Calculated properties

Within DFT-PBEsol, LaYGa2O6 (space group R32) (-1% uniaxial strain along [0001]) is found to have a unit-cell parameter a of 5.490 angstrom, a unit cell dimension c of 12.96 angstrom, a mass density of 6.821 g cm⁻³, an average nearest-neighbor distance of 2.033 angstrom, a shortest La–neighbor distance in the first coordination shell of 2.355 angstrom and a longest La bond length in the first coordination shell of 2.355 angstrom.

Within PBE+D3(BJ), FeTaS4 (space group P-6m2) ((0001) in-plane biaxial strain of -3%) is found to have a unit-cell parameter a of 3.135 angstrom, a unit cell dimension c of 11.60 angstrom, a mass density of 6.136 g cm⁻³, an average nearest-neighbor distance of 2.347 angstrom, a shortest Ta–neighbor distance in the first coordination shell of 2.433 angstrom and a longest Ta bond length in the first coordination shell of 2.433 angstrom.

Within DFT-PBEsol, NiFe (space group Pmmn) ((001) in-plane biaxial strain of -2%) is found to have a unit-cell parameter a of 2.454 angstrom, a cell parameter along the b axis of 3.334 angstrom, a unit cell dimension c of 5.175 angstrom, a mass density of 8.984 g cm⁻³, an average nearest-neighbor distance of 2.413 angstrom and a shortest Fe–neighbor distance in the first coordination shell of 2.413 angstrom. In the lab, unstrained NiFe (tetrataenite, P4/mmm) shows a density of 8.28 g/cm³.

Within DFT-r2SCAN, ZrGeSi2O8 (space group P3) (pressurized to 2 GPa) is found to have a unit-cell parameter a of 5.109 angstrom, a unit cell dimension c of 9.279 angstrom, a mass density of 2.755 g cm⁻³, an average nearest-neighbor distance of 1.649 angstrom, a shortest Zr–neighbor distance in the first coordination shell of 1.947 angstrom and a longest Zr bond length in the first coordination shell of 1.954 angstrom.

Within PBE+U, BaSr3VO6 (space group R-3c) is found to have a unit-cell parameter a of 9.805 angstrom and a unit cell dimension c of 12.46 angstrom.

Mn2AsBr (space group P3m1) was studied in rVV10, where its unit-cell parameter a equals 4.002 angstrom, its unit cell dimension c equals 6.779 angstrom, its mass density equals 4.673 g cm⁻³, its average nearest-neighbor distance equals 2.488 angstrom, its shortest Mn–neighbor distance in the first coordination shell equals 2.415 angstrom and its longest Mn bond length in the first coordination shell equals 2.793 angstrom.

Within DFT-PBE, Ga4PAs3 (space group R3m) is found to have a unit-cell parameter a of 4.021 angstrom, a unit cell dimension c of 39.39 angstrom, a mass density of 4.827 g cm⁻³ and an average nearest-neighbor distance of 2.446 angstrom.

Within DFT-PBE, Nd12Fe2Cd2In (space group I4/mmm) is found to have a unit-cell parameter a of 9.821 angstrom and a unit cell dimension c of 10.56 angstrom.

HoMnB4 (space group Pbam) was studied in DFT-PBE, where its unit-cell parameter a equals 5.890 angstrom, its cell parameter along the b axis equals 11.39 angstrom and its unit cell dimension c equals 3.392 angstrom.

Within r²SCAN+D3(BJ), NbMo3S8 (space group Pmm2) ((010) in-plane biaxial strain of +1.2%) is found to have a unit-cell parameter a of 3.253 angstrom, a cell parameter along the b axis of 12.12 angstrom, a unit cell dimension c of 5.638 angstrom, a mass density of 4.762 g cm⁻³, an average nearest-neighbor distance of 2.418 angstrom and a shortest S–neighbor distance in the first coordination shell of 2.410 angstrom.

wurtzite cadmium(II) selenide (uniaxial strain ε = -0.5% along [0001]) was studied in DFT-PBE, where its unit-cell parameter a equals 4.394 angstrom, its unit cell dimension c equals 7.124 angstrom, its mass density equals 5.335 g cm⁻³, its average nearest-neighbor distance equals 2.684 angstrom, its shortest Se–neighbor distance in the first coordination shell equals 2.684 angstrom and its longest Se bond length in the first coordination shell equals 2.687 angstrom. In experiments on unstrained CdSe (P63mc), a = 6.05 Å and the density is 5.74 g/cm³ (300 K).

Within DFT-r2SCAN, Pb4C3Ge (space group Amm2) ((010) in-plane biaxial strain of -2%) is found to have a unit-cell parameter a of 3.796 angstrom, a cell parameter along the b axis of 8.110 angstrom, a unit cell dimension c of 11.12 angstrom, a mass density of 9.093 g cm⁻³, an average nearest-neighbor distance of 2.350 angstrom and a shortest C–neighbor distance in the first coordination shell of 2.287 angstrom.

Within DFT-PBEsol, CaGa2 (space group P6/mmm) is found to have a unit-cell parameter a of 4.329 angstrom, a unit cell dimension c of 3.937 angstrom, a mass density of 4.665 g cm⁻³ and an average nearest-neighbor distance of 2.727 angstrom. In experiments on it, a = 4.323, c = 4.323 Å (AlB2 type).

Within DFT-PBEsol, BaCaNb2O6 (space group P4/mmm) (-3% biaxial strain in the (001) plane) is found to have a unit-cell parameter a of 3.906 angstrom, a unit cell dimension c of 8.196 angstrom, a mass density of 6.097 g cm⁻³, an average nearest-neighbor distance of 2.134 angstrom, a shortest Ca–neighbor distance in the first coordination shell of 2.762 angstrom and a longest Ca bond length in the first coordination shell of 2.772 angstrom.

W3ReS4Se4 (space group P3m1) ((0001) in-plane biaxial strain of +2%) was studied in r²SCAN+D3(BJ), where its unit-cell parameter a equals 3.299 angstrom, its unit cell dimension c equals 25.06 angstrom, its mass density equals 8.306 g cm⁻³, its average nearest-neighbor distance equals 2.453 angstrom, its shortest W–neighbor distance in the first coordination shell equals 2.427 angstrom and its longest W bond length in the first coordination shell equals 2.537 angstrom.

Within PBE+U, MnZnTiO4 (space group P4_122) is found to have a unit-cell parameter a of 6.149 angstrom and a unit cell dimension c of 8.576 angstrom.

Pt3PdGeSi3 (space group Pm) was studied in DFT (LDA), where its unit-cell parameter a equals 5.580 angstrom, its cell parameter along the b axis equals 3.589 angstrom, its unit cell dimension c equals 5.972 angstrom, its mass density equals 11.78 g cm⁻³, its average nearest-neighbor distance equals 2.427 angstrom and its angle β between the conventional lattice vectors a and c equals 90.16 deg.

ZrS3 (zirconium trisulphide) (space group P2_1/m) was studied in r²SCAN+D3(BJ), where its unit-cell parameter a equals 5.137 angstrom, its cell parameter along the b axis equals 3.633 angstrom, its unit cell dimension c equals 8.992 angstrom, its mass density equals 3.738 g cm⁻³, its average nearest-neighbor distance equals 2.336 angstrom and its angle β between the conventional lattice vectors a and c equals 97.25 deg. When ZrS3 (P21/m) is measured, a = 5.134, b = 3.636, c = 9.003 Å (powder XRD, on the paper's own axes) and the density is 3.66 g/cm³ (monoclinic, 298 K).

Within DFT-r2SCAN, W3MoO12 (space group P4mm) is found to have a unit-cell parameter a of 5.288 angstrom, a unit cell dimension c of 8.004 angstrom, a mass density of 6.228 g cm⁻³ and an average nearest-neighbor distance of 1.810 angstrom.

K2Ag4Fe2O5 (space group P2_1/c) was studied in PBE+U, where its unit-cell parameter a equals 6.726 angstrom, its cell parameter along the b axis equals 6.962 angstrom, its unit cell dimension c equals 11.88 angstrom and its angle β between the conventional lattice vectors a and c equals 121.4 deg.

Within DFT-PBEsol, geikielite (MgTiO3) (space group R-3) is found to have a unit-cell parameter a of 5.052 angstrom, a unit cell dimension c of 13.87 angstrom, a mass density of 3.906 g cm⁻³, an average nearest-neighbor distance of 1.900 angstrom, a shortest Ti–neighbor distance in the first coordination shell of 1.863 angstrom and a longest Ti bond length in the first coordination shell of 2.095 angstrom. Experiment gives it a = 5.056, c = 13.902 Å (geikielite, powder, 298 K, average of database entries) and a density of 3.85 g/cm³.

In8SeS4Te3 (space group Cmm2) (-1.5% uniaxial strain along [001]) was studied in DFT-PBEsol, where its unit-cell parameter a equals 6.786 angstrom, its cell parameter along the b axis equals 11.46 angstrom, its unit cell dimension c equals 11.04 angstrom, its mass density equals 5.834 g cm⁻³, its average nearest-neighbor distance equals 2.756 angstrom and its shortest In–neighbor distance in the first coordination shell equals 2.499 angstrom.

Within PBE+D3(BJ), MoReS2Se2 (space group Cm) (+3% biaxial strain in the (100) plane) is found to have a unit-cell parameter a of 12.17 angstrom, a cell parameter along the b axis of 3.261 angstrom, a unit cell dimension c of 5.795 angstrom, a mass density of 7.381 g cm⁻³, an average nearest-neighbor distance of 2.430 angstrom and a shortest Se–neighbor distance in the first coordination shell of 2.536 angstrom.

PbGeSSe (space group Pmc2_1) ((010) in-plane biaxial strain of -1%) was studied in DFT-PBEsol, where its unit-cell parameter a equals 3.976 angstrom, its cell parameter along the b axis equals 4.212 angstrom, its unit cell dimension c equals 11.12 angstrom, its mass density equals 6.973 g cm⁻³, its average nearest-neighbor distance equals 2.524 angstrom and its shortest Pb–neighbor distance in the first coordination shell equals 2.828 angstrom.